Calculated properties

PBE+D3(BJ) predicts that GeSn3S5Se3 (Pm) has a minimum first-shell distance around S of 2.445 Å and a d_max from S to its first coordination shell of 2.608 Å.
DFT-LDA gives SnSb (P6/mmm, no. 191) (at 3 GPa) a V/N of 25.7 Å³ per atom. Experiment gives SnSb (Fm-3m) at ambient pressure a volume of 28.79 Å³/atom (diffraction).
MACE-MPA-0 (machine-learned potential) predicts that ScP (P63/mmc) has a V/N of 19.1 Å³ per atom. Experiment gives ScP (Fm-3m) a volume of 18.74 Å³/atom (diffraction).
PBEsol0 gives SnCSi2O8 (C2, no. 5) (-2.25% biaxial strain in the (001) plane, other dimensions held) a calculated Eg (direct) of 5.435 eV.
r2SCAN meta-GGA gives a sheet of NbSe2 an average DOS within approximately ±0.2 eV of the Fermi level of 0.898 states/eV per atom.
SevenNet-l3i5 (machine-learned potential) predicts that CuNi2O3 (C2/m, no. 12) (-2.4% uniaxial strain along [001]) has a V/N of 9.4 Å³ per atom.
rev-vdW-DF2 predicts that PbSe (Cmcm) (+2.4% uniaxial strain along [100], other dimensions held) has a calculated VBM–CBM gap of 0.80 eV. When unstrained PbSe (NaCl type, Fm-3m) is measured, the band gap is 0.26 eV (at L).
DFT (PBEsol) predicts that CoAgTe4 (P2_1/c, no. 14) has an average DOS within approximately ±0.4 eV of the Fermi level of 0.457 states/eV per atom.
DFT (PBEsol) gives fcc Ti a V/N of 16.6 Å³ per atom. When Ti (P63/mmc) is measured, the volume is 17.64 Å³/atom (diffraction).
DFT (PBEsol) gives CuAu-ordered InGaP2 (P-4m2) a volumetric mass density of 4.522 g cm⁻³, a mean distance to the closest neighbouring atom of 2.417 Å, a cell length a of 3.989 Å, a unit-cell edge length c of 5.688 Å and a mean distance d_avg of the 4 nearest atoms from the P site of 2.452 Å.
DFT-LDA gives Ag3Cu3Sn2 (Pmm2, no. 25) a bulk modulus B of 118 GPa.
PET-OMat-S+D3(BJ) (machine-learned potential) gives tetragonal PbTiO3 (P4mm, no. 99) (+1.6% uniaxial strain along [110]) a lowest zone-center optical phonon frequency (negative if imaginary) of 81.10 cm^-1.